Simulation summary

| compound | space group | case | measured | theory | remark | result |
|---|---|---|---|---|---|---|
| orthorhombic Al1 Ca1 Pt1 | Pbcm, no. 57 | (010)-oriented surface, 15.1 Å slab | - | r²SCAN | - | DOS within ~0.2 eV of E_F 0.342 states/eV per atom |
| cubic uranium mononitride | Fm-3m, no. 225 | - | ordered moment 0.75 μB (NaCl type, for U, 0 K, neutron diffraction) | LDA (VWN) | - | DOS within ~0.4 eV of E_F 1.957 states/eV per atom; spin polarization near the Fermi level 39.57 %; largest local spin magnetic moment μ_spin 0.850 μB |
| orthorhombic palladium tetrafluoride | Fdd2, no. 43 | - | volume 12.57 Å³/atom (diffraction) | MACE-MPA-0+D3(BJ) (machine-learned potential) | - | volume per atom 13.5 Å3/atom |
| orthorhombic magnesium aluminum oxide | Cmcm, no. 63 | Se substituting for O (Se_O) (next to 2 Al and 2 Mg), substitution level 1/40 | - | r2SCAN+D3(BJ) | - | calculated largest gap near E_F 4.294 eV; calculated E_LUMO − E_HOMO 4.294 eV |
| trigonal Cd2 Se3 Zn1 | P3m1, no. 156 | (11-20)-oriented surface, 8.4 Å slab | bulk Cd2 Se3 Zn1 (alloy, P63mc): band gap 1.99 eV (295 K, photoluminescence) | HISS | - | calculated direct band gap 2.752 eV |
| Mg12Ag2AlGa | Cmmm | - | - | PET-OMat-S (machine-learned potential) | - | bulk modulus K 39 GPa |
| tetragonal N1 Pt1 Sc1 Ti2 | I4/mcm, no. 140 | neutral Ti-site vacancy (V_Ti), periodic cell with 30 atoms | - | r2SCAN+SOC | - | DOS within ~0.4 eV of E_F 0.623 states/eV per atom |
| tetragonal Cu1 H2 K1 | I-42d, no. 122 | neutral H-site vacancy (V_H), periodic cell with 32 atoms | - | r²SCAN | - | net spin magnetization integrated over the cell 1 μB; largest local spin magnetic moment μ_spin 0.069 μB |
| tetragonal Co1 Fe3 Pt4 | P4/mmm, no. 123 | - | - | EAM (force field) | - | volume per atom 12.8 Å3/atom |
| tetragonal Co1 Fe3 Ni3 Pt1 | P4mm, no. 99 | Cu substituting for Ni (Cu_Ni) (next to 4 Fe, 4 Ni and 4 Pt), substitution level 1/12 | - | r²SCAN | - | DOS within ~0.4 eV of E_F 0.687 states/eV per atom; spin polarization near the Fermi level -56.22 %; net spin magnetization integrated over the cell 50.55 μB; largest local spin magnetic moment μ_spin 3.064 μB |
| cubic Au3 Nb1 Te4 | P-43m, no. 215 | - | - | B3LYP | - | calculated largest gap near E_F 2.050 eV; calculated E_LUMO − E_HOMO 2.050 eV |
| monoclinic Mo1 S4 Ti1 | Cm, no. 8 | freestanding sheet, 1 layer thick | - | HSE06+D3(BJ) | doubtful: this k-mesh is coarse for a metal | E_vac − E_VBM 6.54 eV |
| antifluorite rubidium monoxide | - | - | a = 6.71 Å (fluorite), density 4 g/cm³ | HSE | - | lattice parameter a 6.774 Å; crystal density 3.995 g/cm^3; avg. NN distance r_NN 2.933 Å; minimum interatomic distance 2.933 Å |
| trigonal As1 Co1 O6 Sr1 | P312, no. 149 | (11-20)-oriented surface, 7.3 Å slab | - | GAM | - | EA 5.98 eV |
| orthorhombic Hf1 S1 Zr1 | Imm2, no. 44 | - | - | GGA-PBEsol | doubtful: the average over energy may be far from the value at the Fermi level itself, and can even change the other way | DOS within ~0.4 eV of E_F 0.517 states/eV per atom |
| orthorhombic Eu1 Fe1 O3 | Pnma, no. 62 | - | - | HSE | not the ground state | largest local spin magnetic moment μ_spin 6.084 μB |
| monoclinic tungsten sulfoselenide | C2/m, no. 12 | - | - | rev-vdW-DF2 | - | volume per atom 19.4 Å3/atom |
| InSn2 | - | (001) film, about 7 Å thick, with Pb for the outermost Sn | - | WC | doubtful | DOS within ~0.2 eV of E_F 0.571 states/eV per atom |
| tetragonal Ir1 Nb1 Ta2 | P4₂/mmc, no. 131 | neutral Ir-site vacancy (V_Ir), periodic cell with 32 atoms | - | r²SCAN | - | DOS within ~0.4 eV of E_F 0.683 states/eV per atom |
| Y3AlN | Cmcm | (110) surface, 13.6 Å film | - | DFT-LDA | doubtful: it includes the strain energy of another functional's geometry | surface energy 1.36 J/m^2 |
| CaCdV2O7 | C2 | - | - | r²SCAN | - | bulk modulus K 86 GPa |
| rhombohedral Bi1 Cs2 I6 In1 | R-3, no. 148 | (10-10)-oriented surface, 7.7 Å slab | - | HSE | - | EA 3.69 eV |
| monoclinic Al1 N6 Sc2 Y3 | Cm, no. 8 | P substituting for N (P_N) (next to 2 Al and 4 Y), 16.7% P-doped | - | r²SCAN | - | lattice parameter a 15.82 Å; b lattice parameter 3.310 Å; unit-cell parameter c 6.713 Å; average of the 6 shortest interatomic distances from the doping site 2.631 Å; ΔV/V (per-atom volumes) 12.73 % |
| hexagonal Al3 Mg3 Zn1 | P6₃/m, no. 176 | - | - | r²SCAN | doubtful | DOS within ~0.4 eV of E_F 0.350 states/eV per atom |